Formula	Space group	System	Functional	Remark	Result	experiment
Mo4S3Se3Te2	P3m1	-	DFT-r2SCAN	-	orientationally averaged effective hole mass (harmonic average) 0.954 m_e	-
HfNi2Si2	I4/mmm	+2% biaxial strain in the (100) plane	PET-MAD-S 1.6 (machine-learned potential)	-	volume per atom 13.5 A^3/atom	-
Sc2YAlP4	Pmmm	at 5 GPa	DFT-PBEsol	-	volume per atom 17.8 A^3/atom	-
WGeSi	P4mm	-	MACE-MPA-0 (machine-learned potential)	-	frequency of the lowest Γ-point optical mode (negative values denote imaginary frequencies) 69.50 cm-1	-
ZrOHCl	Pmm2	+0.8% biaxial strain in the (001) plane	DFT-PBE	-	lattice parameter a 3.114 Å; b 3.353 Å; lattice parameter c 5.554 Å; crystallographic density Dx 4.115 g/cm³; ⟨dNN⟩ 1.706 Å; ε⊥ (normal to the (001) plane) -0.420 %	-
Cd2SSe	P-4m2	+4.5% biaxial strain in the (001) plane	DFT-PBEsol	-	frequency of the lowest Γ-point optical mode (negative values denote imaginary frequencies) 49.54 cm-1	-
Sr2ZrHfO6	P4mm	-	SevenNet-l3i5 (machine-learned potential)	-	bulk elastic modulus 145 GPa	-
quartz (SiO2)	P3121	-	PBE+D4	-	electron effective mass m* 0.50 m_e	SiO2 (amorphous): electron mass 0.5 m_e (film, tunnelling effective mass, thermally grown thin oxide, Fowler-Nordheim tunnelling)
BaPtPb	P-6m2	-	LAK	-	electronic DOS in a window of about ±0.2 eV centered on the Fermi energy 0.583 states/eV per atom; mean Fermi velocity ⟨vF⟩ 5.915 10⁵ m/s	-
Ba2NF	P-3m1	+4.5% biaxial strain in the (0001) plane	GLLB-SC	-	electron effective mass m* 0.37 m_e	-
Ba2ZrTiO6	P4/mmm	-	DFT-PBE	doubtful	orientationally averaged effective hole mass (harmonic average) 1.201 m_e	-
SnS	-	sheet	PET-OMat-S (machine-learned potential)	-	frequency of the lowest Γ-point optical mode (negative values denote imaginary frequencies) 53.46 cm-1	-
AgCo2Ni	P4mm	-	EAM (force field)	-	volume per atom 12.8 A^3/atom	-
SbF3	Fm-3m	-	GW (G0W0@PBE)	-	calculated Eg^dir 4.791 eV	-
W2MoCrN4	P3m1	-	PET-OMat-S (machine-learned potential)	-	frequency of the lowest Γ-point optical mode (negative values denote imaginary frequencies) 46.07 cm-1	-
CSi3O8	C2	-	DFT-PBEsol	-	average of the 4 shortest interatomic distances from the C site 1.391 Å	-
BiSbTe2	P3m1	-	PBE+D3	-	volume per atom 33.7 A^3/atom	-
MgPb3O4	I4mm	+2.25% biaxial strain in the (001) plane, other dimensions held	DFT (LDA)	doubtful	orientationally averaged effective hole mass (harmonic average) 5.997 m_e	-
NaAgClBr	R3m	-	MACE-MPA-0 (machine-learned potential)	-	elastic stiffness c11 32.22 GPa; elastic stiffness c12 24.76 GPa; elastic stiffness c13 18.74 GPa; elastic stiffness c33 35.89 GPa; elastic stiffness c44 -1.01 GPa	-
Mg2CdZn2Te5	Imm2	-	DFT-PBEsol	-	calculated Eg^dir 1.366 eV	-
rock-salt SiC	Fm-3m	-	DFT-PBE	-	heat of formation 0.47 eV atom⁻¹	SiC (3C, F-43m): formation enthalpy -64 kJ/mol
CuAlTe2	I-42d	-2.4% uniaxial strain along [110]	PBE+D3(BJ)	-	calculated Eg^dir 1.011 eV	unstrained CuAlTe2 (I-42d): band gap 2.06 eV
NaTaSO2	P4/mmm	-	MACE-MPA-0+D3(BJ) (machine-learned potential)	-	elastic stiffness c44 46.71 GPa; Poisson's ratio (Hill) 0.264; polycrystalline longitudinal elastic wave velocity vl 6.576 km/s; shear sound speed (polycrystalline) 3.726 km/s; Debye temperature from elastic constants 495.1 K	-
Hf5S6Se4	P3m1	-1% biaxial strain in the (0001) plane	DFT-PBE	-	calculated band-gap energy 0.00 eV	unstrained HfS1.2Se0.8 (alloy, CdI2-type layered hexagonal, P-3m1): band gap 1.66 eV (300 K, optical absorption)